First-principles data

* CuAgP2O4 [P1]: MACE-MPA-0 (machine-learned potential) volume 15.7 A^3/atom
* α-Ta, +1% biaxial strain parallel to (111): PET-MAD-S 1.6 (machine-learned potential) volume 18.3 A^3/atom [expt.: unstrained Ta (Im-3m): volume = 18.06 Å³/atom (diffraction)]
* orthorhombic C13H9NSe [No. 19], under 1 GPa: rVV10 volume 9.9 A^3/atom [expt.: C13H9NSe (P212121) at ambient pressure: volume = 10.91 Å³/atom (163 K, diffraction)]
* triclinic Al3GaN3P [No. 1]: PET-MAD-S 1.6 (machine-learned potential) volume 12.6 A^3/atom
* orthorhombic AlIr6Li5 [No. 71]: N12 volume 12.0 A^3/atom
* hexagonal Se2Si [No. 194]: rev-vdW-DF2 volume 20.4 A^3/atom [expt.: Se2Si (Ibam): volume = 28.25 Å³/atom (diffraction)]
* orthorhombic Co2Ta3V [No. 42], [001] axis strained uniaxially by +0.5%: HSE06 hybrid DFT volume 14.6 A^3/atom
* TiVO4 [I-4m2]: DFT (PBEsol) volume 11.0 A^3/atom
* tetragonal MoNb2Pt [No. 123]: PET-MAD-S 1.6 (machine-learned potential) volume 16.7 A^3/atom
* In3GaSe4 [P3m1], -1.6% uniaxial strain along [11-20]: rev-vdW-DF2 volume 28.4 A^3/atom
* orthorhombic AlBiSe [No. 62]: r2SCAN meta-GGA volume 28.9 A^3/atom
* GeSi6C3 [R3m], at 4.5 GPa: r²SCAN+rVV10 volume 13.0 A^3/atom
* tetragonal ordered Sr0.5Ca0.5F2 [No. 123], -1% biaxial strain parallel to (001): DFT (PBEsol) volume 14.4 A^3/atom
* rhombohedral Pb3Sr [No. 166]: r2SCAN meta-GGA volume 31.9 A^3/atom [expt.: Pb3Sr (P4/mmm): volume = 30.84 Å³/atom (diffraction)]
* monoclinic Ag7Au [No. 12]: HISS volume 17.7 A^3/atom
* orthorhombic Fe3GaN [No. 63], +0.5% biaxial strain parallel to (001): PET-OMat-S (machine-learned potential) volume 10.8 A^3/atom
* orthorhombic Au12In3Sb [No. 42]: DFT (PBEsol) volume 18.2 A^3/atom
* orthorhombic Fe8MnNi3 [No. 47], under 5 GPa: HSE03 volume 11.9 A^3/atom
* rhombohedral Cd6HgS7 [No. 160]: Stillinger-Weber (force field) volume 24.9 A^3/atom
* hexagonal ordered Cs2.5K0.5As [No. 187]: SevenNet-0 (machine-learned potential) volume 48.6 A^3/atom
* monoclinic ordered Ta0.5Nb0.5N [No. 6], Pm ordering, 42% unlike pairs: SevenNet-0 (machine-learned potential) volume 11.7 A^3/atom
* tetragonal NiTa5 [No. 123]: r²SCAN-L volume 17.0 A^3/atom
* IrCo2CuGa4 [R-3m]: HSE12s (remark: doubtful: a missing or small moment may come from starting with too little spin, or none) volume 12.5 A^3/atom
* NiAs-type BeTe [No. 194], under 10 GPa: HSE06 hybrid DFT volume 17.0 A^3/atom
* BaPbHfNbO6 [P42/mmc]: DFT (PBEsol) volume 13.7 A^3/atom
* trigonal AgCo3Ir2 [No. 156]: optB88-vdW volume 13.5 A^3/atom
* orthorhombic N3PZn2 [No. 36], [100] axis strained uniaxially by +1.2%: HSE06 hybrid DFT volume 10.5 A^3/atom
* Rb2Al2Se3S [P1]: r2SCAN meta-GGA volume 31.2 A^3/atom
* tetragonal As2Ni4Sc [No. 136]: r2SCAN meta-GGA volume 13.2 A^3/atom
* tetragonal ordered Cd0.5Zn0.5S [No. 115], -1.6% biaxial strain parallel to (110): Stillinger-Weber (force field) volume 21.8 A^3/atom
* rhombohedral Ge5Te6 [No. 166]: rev-vdW-DF2 volume 27.3 A^3/atom
* Pb2GeMgTe4 [Cmmm], at 4 GPa: SOGGA volume 27.6 A^3/atom